With r2SCAN, we obtain for BaAlO(BO3) (space group No. 14) a net moment of 0.00 μB/atom. With r²SCAN+rVV10, we obtain for a neutral vacancy on the antimony sublattice in ScSb3Se6 (space group No. 11) (Sb-rich) a defect formation energy of 1.08 eV. With r2SCAN, we obtain for CsBaPS4 (space group No. 62) a density of 3.47 g/cm³, an energy above competing phases of -42 meV/atom and a cohesive energy of 3.98 eV/atom. Calculations on the Rb4CdP2 (11-20) surface (space group No. 166) (atoms: as cut) with HSE06, as a correction to r²SCAN+rVV10 yield an ionisation energy by HSE06 of 3.50 eV and an electron affinity by HSE06 of 2.18 eV. Calculations on the La5Sb3 (10-10) surface (space group No. 193) with r²SCAN+rVV10 yield a surface energy of 0.96 J/m2. With r2SCAN, we obtain for YAs15O24 (space group No. 6) an energy of formation of -1.37 eV/atom. Calculations on Ca2V3O8 (space group No. 12) with r²SCAN+rVV10 (remark: the magnetic order is undecided) yield a net moment of 0.23 μB/atom. With r2SCAN, we obtain for the (11-1) surface of Ca2YNbO6 (space group P21/c) a surface energy of 1.24 J/m2. Calculations on RbCdAuS2 (space group No. 54) with HSE06 yield a calculated least direct gap of 3.35 eV and a calculated band gap with spin-orbit coupling of 2.92 eV. Experiment gives RbCdAuS2 (orthorhombic) a band gap of 2.81 eV. Calculations on γ-GaSe with HSE06+D3 yield a calculated band gap of 1.74 eV. Measurements on it find a band gap of 2.0 eV. With r²SCAN, against HSE06's band edges, we obtain for zirconium incorporated on the tantalum sublattice in ordered LiTa0.5Nb0.5O3 (space group No. 146) a defect's donor level, below the conduction-band bottom of 4.08 eV, a defect's acceptor level, above the valence-band top of 1.02 eV, a defect's deepest level, from the nearer band edge of 1.02 eV, a peak of the defect's emission of 2.76 eV and a defect's classical barrier to capture of 1.41 eV. With LDA, we obtain for Ti3GaO (space group No. 63) a mean surface energy of the equilibrium shape of 2.201 J/m², a share of the equilibrium shape on its main form of face of 37 %, a flatness of the equilibrium shape of 1, an elongation of the equilibrium shape of 1.1, a sphericity of the equilibrium shape of 0.94 and a formation energy of a 5 nm particle of -1.334 eV per atom.